Computed values

formula; space group; case; method; remark; result; experiment
orthorhombic SnO (tin(II) oxide); Cmc2_1; under an applied pressure of 3 GPa; PBE+D3(BJ); -; "a-axis length 4.600 Å; b 4.892 Å; lattice parameter c 11.45 Å; density ρ 6.949 g/cm^3; mean distance to the closest neighbouring atom 2.160 Å; d_min(O–first shell) 2.159 Å"; "SnO (Cmc21): a = 5, b = 5.72, c = 11.12 Å (diffraction, on the paper's own axes); SnO (tetragonal, PbO (red) type, P4/nmm) at ambient pressure: density = 6.25 g/cm³"
2H-AlCuO2; P6_3/mmc; under an applied pressure of 3 GPa; LDA (VWN); -; effective mass of electrons 0.67 m₀; -
gamma-indium(II) selenide; -; +3% axial strain in the [0001] direction; PET-OMat-S+D3(BJ) (machine-learned potential); -; minimum optical phonon frequency ω_min at the Γ point (imaginary modes negative) 34.64 1/cm; -
D03 Fe3Ga; -; without spin polarization; TPSS; -; calculated band gap 0.00 eV; -
tetragonal tungstia; P4/nmm; (100) in-plane biaxial strain of -0.5%; MACE-MPA-0 (machine-learned potential); -; mean atomic volume 14.4 Å³/atom; unstrained WO3 (P4/nmm): volume = 13.83 Å³/atom (diffraction)
cubic Pd3In; Pm-3m; -; PET-OMAD-S (machine-learned potential); -; "G_VRH 42.72 GPa; Young's modulus (Voigt–Reuss–Hill average) 117.5 GPa; energy relative to the I4/mmm (form 1) phase 11.07 meV per atom; Hill-averaged Poisson ratio 0.375; polycrystalline longitudinal elastic wave velocity v_l 4.306 km/s; transverse acoustic velocity v_T in polycrystalline form 1.925 km/s"; -
rhombohedral Li2TiTeO6; R3; -; MACE-MPA-0+D3(BJ) (machine-learned potential); -; minimum optical phonon frequency ω_min at the Γ point (imaginary modes negative) 194.6 1/cm; -
monoclinic Hf3WGe3Si5; P2; -; PBE; -; calculated band gap 0.00 eV; -
orthorhombic PbGeH8; Amm2; -; PBE; doubtful: it relaxed to a cell whose proportions differ from the given one's by over 8%; D(E) averaged from about 0.2 eV below to about 0.2 eV above E_F 0.181 states/eV per atom; -
orthorhombic Hf2ZrRuN4; Pmmm; (001) in-plane biaxial strain of +1.6%; PBE; -; "D(E) averaged from about 0.2 eV below to about 0.2 eV above E_F 0.347 states/eV per atom; strain-induced change in total energy 8.419 meV per atom; ⟨σ_∥⟩ (tension positive) 7.377 GPa"; -
Sc5InN6; Cmmm; +1.5% biaxial strain in the (100) plane; PBE; -; mean atomic volume 12.0 Å³/atom; -
rhombohedral TiTaC2; R3m; -; PBE; -; "D(E) averaged from about 0.2 eV below to about 0.2 eV above E_F 0.360 states/eV per atom; average band velocity magnitude at E_F 4.839 10⁵ m/s"; -
tetragonal La2ScAlO6; I4/m; -; PBE; -; effective mass of electrons 0.68 m₀; -
tetragonal GdLaAg4Sn4; P4mm; -; SevenNet-0 (machine-learned potential); -; mean atomic volume 24.7 Å³/atom; -
MgCd3O4; Pmm2; at 10 GPa; SevenNet-0 (machine-learned potential); -; mean atomic volume 12.0 Å³/atom; -
NbReS4; -; sheet, biaxial in-plane strain ε = +2.4%; PBEsol; without LO-TO splitting; maximum zone-center phonon frequency (no LO-TO splitting) 439 1/cm; -
indium monoantimonide-I; -; -; PBEsol; -; mean atomic volume 34.6 Å³/atom; volume = 34.12 Å³/atom (diffraction)
tetragonal NaAuRe2O8; I-4; -; PBEsol; -; calculated band gap 1.20 eV; -
B2 PdBe; -; -; r2SCAN+SOC; doubtful: it includes the strain energy of another functional's geometry; formation energy from the elements -0.58 eV per atom; -
MgZn2HgSe4; Pmm2; +1% biaxial strain in the (001) plane; PBE; -; "strain-induced change in total energy 0.797 meV per atom; ⟨σ_∥⟩ (tension positive) 0.530 GPa"; -
orthorhombic Nb3MoN4; Pmm2; +3% axial strain in the [010] direction; PBEsol; -; mean atomic volume 10.6 Å³/atom; -
rhombohedral InAlN2; R3m; +1.6% strain along the [0001] axis, no transverse cell relaxation; PBE+D3; -; "reciprocal of the direction-averaged inverse hole effective mass 0.264 m₀; strain-induced change in total energy 3.478 meV per atom; longitudinal stress in uniaxial tension (+) or compression (−) 5.246 GPa"; -
trigonal YAuOS; P3m1; -; PBEsol; -; "density ρ 6.236 g/cm^3; mean distance to the closest neighbouring atom 2.170 Å; a-axis length 4.779 Å; lattice parameter c 4.496 Å; average nearest-neighbor distance at the 2-coordinate Au site 2.248 Å"; -
trigonal WVSeTe3; P3m1; -; rev-vdW-DF2; -; "D(E) averaged from about 0.2 eV below to about 0.2 eV above E_F 0.337 states/eV per atom; spin polarization near the Fermi level -43.12 %; maximum local spin moment 0.801 μ_B"; -